First-principles data

When Zr₄Ti₃Mn₅V₄ intermetallic (I4mm, #107) is calculated with DFT-PBEsol, the lattice constant a is 6.120 Å, the c is 12.51 Å, the density is 6.995 g/cc and the mean distance to the closest neighbouring atom is 2.549 Å.

When the barium cadmium phosphide BaCd₂P₂ (P3̄m1, #164) ((112̄0) plane strained biaxially by +3%) is calculated with DFT-r2SCAN, the lattice constant a is 4.509 Å, the c is 7.829 Å, the density is 5.232 g/cc, the mean distance to the closest neighbouring atom is 2.802 Å, the d_min(Cd–first shell) is 2.675 Å and the longest center-to-vertex distance in the Cd coordination polyhedron is 2.816 Å. In the lab, unstrained BaCd2P2 (P-3m1) shows a = 4.402 Å (powder, Guinier X-ray diffraction).

When Y3IrAl3SnGe (P-6) (+0.75% uniaxial strain along [11-20]) is calculated with DFT-r2SCAN, the lattice constant a is 7.118 Å, the c is 4.254 Å, the density is 6.477 g/cc, the mean distance to the closest neighbouring atom is 2.772 Å, the d_min(Ge–first shell) is 2.822 Å and the longest center-to-vertex distance in the Ge coordination polyhedron is 2.994 Å.

We ran DFT-r2SCAN on LaIr₃Ni₂ intermetallic (P6/mmm, #191) and found that its lattice constant a is 5.279 Å, its c is 4.039 Å, its density is 14.19 g/cc and its mean distance to the closest neighbouring atom is 2.616 Å.

We ran r²SCAN+rVV10 on MoNbSeTe₃ (P6̄m2, #187) (-0.75% uniaxial strain parallel to [11̄00]) and found that its lattice constant a is 3.541 Å, its c is 27.53 Å, its density is 7.190 g/cc, its mean distance to the closest neighbouring atom is 2.708 Å, its d_min(Nb–first shell) is 2.617 Å and its longest center-to-vertex distance in the Nb coordination polyhedron is 2.781 Å.

We ran DFT-HSE06 on the magnesium beryllium zinc sulfide MgBeZn₄S₆ (Cm, #8) (-1% uniaxial strain parallel to [100]) and found that its lattice constant a is 6.500 Å, its lattice parameter b is 11.42 Å, its c is 6.221 Å, its density is 3.505 g/cc, its mean distance to the closest neighbouring atom is 2.251 Å and its d_min(S–first shell) is 2.120 Å.

When Fe₃Co₃Ni intermetallic (I4mm, #107) ((110) plane strained biaxially by -2.4%) is calculated with DFT-r2SCAN, the lattice constant a is 2.505 Å, the c is 24.89 Å, the density is 8.585 g/cc, the mean distance to the closest neighbouring atom is 2.438 Å, the d_min(Fe–first shell) is 2.447 Å and the longest center-to-vertex distance in the Fe coordination polyhedron is 2.642 Å.

We ran HSE06+D3 on C16H8N2 (P-1) (at 2 GPa) and found that its lattice constant a is 3.630 Å, its lattice parameter b is 8.063 Å, its c is 8.813 Å, its density is 1.568 g/cc, its mean distance to the closest neighbouring atom is 1.166 Å and its d_min(N–first shell) is 1.156 Å. Measurements on C16H8N2 (P-1) find a = 3.798, b = 8.391, c = 9.099 Å (103 K, X-ray diffraction, on the paper's own axes).

We ran DFT-HSE06 on Cu2CdSiTe4 (Ama2) and found that its lattice constant a is 8.626 Å, its lattice parameter b is 8.662 Å, its c is 12.18 Å, its density is 5.680 g/cc, its mean distance to the closest neighbouring atom is 2.589 Å and its d_min(Si–first shell) is 2.536 Å. Experiment gives Cu2CdSiTe4 (stannite, I-42m) a density of 5.86 g/cm³ (300 K, X-ray).

When BaCu2SnS4 (I222) (at 4 GPa) is calculated with DFT-HSE06, the lattice constant a is 6.314 Å, the lattice parameter b is 7.078 Å, the c is 7.877 Å, the density is 4.824 g/cc, the mean distance to the closest neighbouring atom is 2.342 Å and the d_min(Ba–first shell) is 3.147 Å. In experiments on BaCu2SnS4 (trigonal, P31) at ambient pressure, the density is 4.616 g/cm³ (X-ray density from lattice parameters).

When AlGa₅N₂As₄ (P3m1, #156) is calculated with DFT-r2SCAN, the lattice constant a is 3.759 Å, the c is 18.46 Å, the density is 5.168 g/cc and the mean distance to the closest neighbouring atom is 2.213 Å.

We ran DFT-r2SCAN on the nickel platinum germanide Ni₆PtGe₄ (P3m1, #156) and found that its lattice constant a is 3.931 Å, its c is 10.78 Å, its density is 9.649 g/cc, its mean distance to the closest neighbouring atom is 2.370 Å, its d_min(Ni–first shell) is 2.269 Å and its longest center-to-vertex distance in the Ni coordination polyhedron is 3.200 Å.

We ran DFT-PBEsol on PtPd₃Ni₄ intermetallic (I4/mmm, #139) and found that its lattice constant a is 3.771 Å, its c is 14.24 Å, its density is 12.29 g/cc and its mean distance to the closest neighbouring atom is 2.591 Å.

When Sn₄Ge₂Se₃Te₃ (P2/m, #10) is calculated with DFT-r2SCAN, the lattice constant a is 7.385 Å, the lattice parameter b is 4.284 Å, the c is 10.56 Å, the density is 6.165 g/cc, the mean distance to the closest neighbouring atom is 2.976 Å and the conventional unit cell angle β is 90.20 °.

When the lanthanum cerium copper oxide La₃CeCu₂O₈ (Amm2, #38) is calculated with DFT-PBEsol, the lattice constant a is 5.607 Å, the lattice parameter b is 5.610 Å, the c is 12.11 Å, the density is 7.080 g/cc, the mean distance to the closest neighbouring atom is 2.168 Å and the d_min(Ce–first shell) is 2.257 Å.

When hexagonal InNi₃ is calculated with DFT-PBEsol, the lattice constant a is 5.266 Å, the c is 4.165 Å, the density is 9.659 g/cc, the mean distance to the closest neighbouring atom is 2.513 Å, the d_min(Ni–first shell) is 2.473 Å and the longest center-to-vertex distance in the Ni coordination polyhedron is 2.794 Å. In experiments on InNi3 (P63/mmc), a = 5.332, c = 4.234 Å.

When potassium astatide (KAt) (Fm3̄m, #225) is calculated with DFT-HSE06, the lattice constant a is 7.326 Å, the density is 4.208 g/cc, the mean distance to the closest neighbouring atom is 3.663 Å and the shortest distance between potassium and a neighbouring atom is 3.663 Å.

When the tungsten titanium selenide W₂TiSe₆ (P6̄m2, #187) is calculated with r²SCAN+rVV10, the lattice constant a is 3.354 Å, the c is 20.16 Å, the density is 7.522 g/cc and the mean distance to the closest neighbouring atom is 2.538 Å.

When C₄H₁₀Br₂CuN₁₀ (P1̄, #2) is calculated with r²SCAN+D3(BJ), the lattice constant a is 5.169 Å, the lattice parameter b is 6.413 Å, the c is 9.028 Å, the density is 2.436 g/cc and the mean distance to the closest neighbouring atom is 1.291 Å. In the lab, C4H10Br2CuN10 (P-1) shows a = 5.222, b = 6.508, c = 9.117 Å (295 K, X-ray powder diffraction, on the paper's own axes).

We ran HSE06+D3 on CH₃Cl (Cmc2₁, #36) and found that its lattice constant a is 6.383 Å, its lattice parameter b is 5.081 Å, its c is 7.552 Å, its density is 1.369 g/cc and its mean distance to the closest neighbouring atom is 1.224 Å.

We ran DFT-r2SCAN on molybdenum diphosphide (MoP₂) (C2/m, #12) (+1.2% uniaxial strain parallel to [001]) and found that its lattice constant a is 8.477 Å, its lattice parameter b is 3.161 Å, its c is 7.581 Å, its density is 5.936 g/cc, its mean distance to the closest neighbouring atom is 2.392 Å and its d_min(Mo–first shell) is 2.478 Å. Experiment gives MoP2 (C2/m) c = 7.472 Å (X-ray diffraction, on the paper's own axes).

When the cadmium zinc selenide CdZn₃Se₄ (I4̄2m, #121) is calculated with DFT-PBEsol, the lattice constant a is 5.754 Å, the c is 11.47 Å, the density is 5.459 g/cc and the mean distance to the closest neighbouring atom is 2.466 Å.

When Zr2CrWTa4C8 (P-1) (-1.5% biaxial strain in the (001) plane) is calculated with DFT-r2SCAN, the lattice constant a is 5.412 Å, the lattice parameter b is 6.241 Å, the c is 6.359 Å, the density is 11.64 g/cc, the mean distance to the closest neighbouring atom is 2.175 Å and the d_min(Ta–first shell) is 2.141 Å.

When Ag₉Cu intermetallic (C2/m, #12) (-1% uniaxial strain parallel to [001]) is calculated with DFT-r2SCAN, the lattice constant a is 20.43 Å, the lattice parameter b is 2.864 Å, the c is 5.773 Å, the density is 10.27 g/cc, the mean distance to the closest neighbouring atom is 2.819 Å and the d_min(Ag–first shell) is 2.778 Å.